{"formula": "defect chalcopyrite manganese thiogallate", "xc": "r2SCANh", "volume per atom [Å3/atom]": 21.9, "observed": "MnGa2S4 (C2/c): volume 20.77 Å³/atom (diffraction)"}
{"formula": "Cs2BH4", "sg": "P2_1/m, monoclinic", "xc": "r2SCAN+rVV10", "volume per atom [Å3/atom]": 29.3}
{"formula": "barium strontium oxide BaSr2O3", "sg": "P-3m1, trigonal", "xc": "HSE06", "volume per atom [Å3/atom]": 18.4}
{"formula": "Zn16GaAl15O16N16", "sg": "Cm, monoclinic", "xc": "r2SCANh", "volume per atom [Å3/atom]": 11.0}
{"formula": "cubic barium stannate", "xc": "r2SCAN", "volume per atom [Å3/atom]": 14.1, "observed": "volume 13.87 Å³/atom (diffraction)"}
{"formula": "Nd3Fe3Sc2O12", "sg": "Ia-3d", "xc": "r2SCAN+U", "volume per atom [Å3/atom]": 13.1}
{"formula": "Fe3Co3Si2", "sg": "R3m", "xc": "r2SCAN", "volume per atom [Å3/atom]": 10.8}
{"formula": "tantalum oxide Ta54O", "sg": "P4/mmm, tetragonal", "case": "non-spin-polarized", "xc": "r2SCAN", "volume per atom [Å3/atom]": 17.8}
{"formula": "Ti24Al8C31F", "sg": "P4/mmm", "case": "no spin", "xc": "r2SCAN", "volume per atom [Å3/atom]": 10.1}
{"formula": "Sb3TeS6", "sg": "P2_1/m, monoclinic", "xc": "r2SCAN+rVV10", "volume per atom [Å3/atom]": 26.6}
{"formula": "ErFe6Al6 intermetallic", "sg": "Immm, orthorhombic", "xc": "r2SCAN", "volume per atom [Å3/atom]": 14.0}
{"formula": "Zr4AlN2", "sg": "P63/mmc", "xc": "r2SCAN", "volume per atom [Å3/atom]": 16.4}
{"formula": "HfNi12Ga3", "sg": "P4/mmm", "xc": "r2SCAN", "volume per atom [Å3/atom]": 11.4}
{"formula": "calcium nickel silicide CaNiSi2", "sg": "Cmcm, orthorhombic", "xc": "r2SCAN", "volume per atom [Å3/atom]": 16.7}
{"formula": "La2(CN2)NCl", "sg": "Cmmm", "xc": "r2SCAN+rVV10", "volume per atom [Å3/atom]": 18.0, "observed": "volume 18.23 Å³/atom (293 K, diffraction)"}
{"formula": "wolframite-type magnesium molybdate", "xc": "HSE06", "volume per atom [Å3/atom]": 10.8, "observed": "MgMoO4 (C2/m): volume 13.23 Å³/atom (293 K, diffraction)"}